Calculated properties

Crystal, Space group, Functional, Result, observed
Ta₂Rb₃AsS₁₁, Cc, revTPSS, E_f -0.89 eV atom⁻¹, -
La2Zr2O7, Fd-3m, r2SCAN+rVV10, cell volume per atom 14.3 A^3/atom, volume = 14.35 Å³/atom (diffraction)